First-principles data

NaErP2S6 (P-1) by r²SCAN -> cell volume per atom 22.4 Å³ per atom
SrCu2GeS4 (I-42m) by r²SCAN -> cell volume per atom 20.4 Å³ per atom [observed: SrCu2GeS4 (P32): volume = 20.81 Å³/atom (diffraction)]
SrTaO2N (P4/mmm) by r2SCAN+rVV10 -> cell volume per atom 13.1 Å³ per atom
ZnGa36N36 (P3m1), spin polarization neglected by r²SCAN -> cell volume per atom 11.5 Å³ per atom